{"formula": "ordered CsNa0.5Li0.5Te", "sg": "P-4m2, tetragonal", "xc": "PBEsol", "modulus of rigidity (Hill average) [GPa]": 8.16, "polycrystalline Young's modulus (Hill) [GPa]": 21.10, "elastic modulus C11 [GPa]": 30.23, "elastic modulus C12 [GPa]": 8.92, "elastic modulus C13 [GPa]": 12.55, "elastic modulus C33 [GPa]": 24.94}
{"formula": "Zn2Al7", "sg": "P-31m, trigonal", "case": "nickel on the zinc site, 1-in-6 replacement", "xc": "r2SCAN", "cell length a [Å]": 4.832, "c lattice constant [Å]": 6.864, "avg. dopant–NN distance (12 neighbors) [Å]": 2.733, "relative change in volume per atom [%]": -1.910}
{"formula": "Nb2Ru6B", "sg": "Fm-3m", "xc": "r2SCAN+D3(BJ)-ATM", "density of states within about 0.2 eV of the Fermi energy [states/eV per atom]": 0.604}
{"formula": "ordered Cd0.5Hg0.5Se0.5Te0.5", "sg": "Pmc2_1, orthorhombic", "case": "phosphorus on the tellurium site, dopant: P, 12.5%", "xc": "HSE06", "calculated largest Eg near the Fermi energy [eV]": 0.669, "calculated HOMO-LUMO gap [eV]": 0.000}
{"formula": "Ti2Rh4Ni2B", "sg": "I4/mmm, tetragonal", "case": "hafnium on the titanium site, 1-in-8 replacement", "xc": "r2SCAN", "density of states within about 0.4 eV of the Fermi energy [states/eV per atom]": 0.542}
{"formula": "Zn3SSe2", "sg": "Cc, monoclinic", "case": "(010) surface plane, film 11.8 angstroms in thickness", "xc": "LDA", "remark": "doubtful: it includes the strain energy of another functional's geometry", "surface energy per unit area [J/m2]": 0.64}
{"formula": "Al2C", "sg": "P6_3/mmc, hexagonal", "case": "(11-20) surface plane, film 9.3 angstroms in thickness", "xc": "rVV10", "conduction band minimum below the vacuum level [eV]": 4.20}
{"formula": "ordered Cd0.2Hg0.8Se0.3S0.1Te0.6", "sg": "Pm, monoclinic", "xc": "PET-MAD-S 1.6 (machine-learned potential)", "E_form [eV atom⁻¹]": -0.28}
{"formula": "KVCl6", "sg": "F-43m, cubic", "case": "(110) surface plane, film 17.0 angstroms in thickness", "xc": "HISS", "conduction band minimum below the vacuum level [eV]": 6.29}
{"formula": "ordered Mg0.125Zn0.875Se0.25Te0.75", "sg": "P1, triclinic", "case": "neutral native tellurium interstitial, 32-site supercell, all Δμ = 0 relative to the elemental phases", "xc": "HSE06", "formation energy E_f [eV]": 2.14}
{"formula": "LaPd6In", "sg": "P4/mmm, tetragonal", "case": "mercury on the indium site, 1-in-4 replacement", "xc": "HSE06", "calculated HOMO-LUMO gap [eV]": 0.000}
{"formula": "Li2AuSn2", "sg": "I4_1/amd, tetragonal", "case": "(001) surface plane, film 9.8 angstroms in thickness", "xc": "PBEsol", "work function φ [eV]": 3.91}
{"formula": "BaCo2N2", "case": "(101)-oriented slab, thickness: approx. 8 Å, indexing: ordered cell", "xc": "PBEsol", "density of states within about 0.2 eV of the Fermi energy [states/eV per atom]": 0.494}
{"formula": "ScZr3Pd12", "sg": "P4/mmm, tetragonal", "xc": "r2SCAN", "cell length a [Å]": 3.990, "c lattice constant [Å]": 15.97}
{"formula": "WRu2Zn", "sg": "Fm-3m, cubic", "case": "(110) surface plane, film 4.3 angstroms in thickness", "xc": "BLYP", "density of states within about 0.2 eV of the Fermi energy [states/eV per atom]": 0.881}
{"formula": "Sc4AgCu2Ga", "sg": "R-3m, rhombohedral", "xc": "PBEsol", "E_form [eV atom⁻¹]": -0.37}
{"formula": "Sc4IrAu2In", "sg": "C2/m, monoclinic", "xc": "optB88-vdW", "density of states within about 0.4 eV of the Fermi energy [states/eV per atom]": 0.671}
{"formula": "Ga2Te5", "sg": "I4/m, tetragonal", "xc": "r2SCANh", "calculated largest Eg near the Fermi energy [eV]": 1.745, "calculated HOMO-LUMO gap [eV]": 1.745, "lab value": "Ga2Te5 (I4/m): smallest direct gap 1.36 eV (film, optical absorption corrected for scattering)"}
{"formula": "Sc2Co3Si", "sg": "P6_3/mmc, hexagonal", "xc": "HSEsol", "density of states within about 0.4 eV of the Fermi energy [states/eV per atom]": 0.396}
{"formula": "ordered YSc1.5In1.5N4", "sg": "C2/m, monoclinic", "case": "germanium on the nitrogen site (site 3 of 5), 1-in-16 replacement", "xc": "r2SCAN+D3(BJ)", "energy of substitution [eV]": 5.97}
{"formula": "Pt4Cu", "sg": "I4/m", "xc": "HSE06", "calculated E_gap [eV]": 0.00}
{"formula": "LN-type ZnSnO3", "case": "rhenium on the zinc site, 1-in-8 replacement", "xc": "HSE06", "remark": "doubtful: differences from other cells or methods may come from unequal k-meshes, smearings or other settings", "largest local magnetic moment (spin contribution) [μ_B]": 1.756}
{"formula": "Co3Ni", "sg": "Pmmn, orthorhombic", "case": "(100) surface plane, film 11.9 angstroms in thickness", "xc": "LDA", "work function φ [eV]": 5.39}
{"formula": "Ni3In4", "sg": "C2/m", "case": "(001) surface, 9.8 Å film", "xc": "r2SCAN", "surface energy per unit area [J/m2]": 1.03}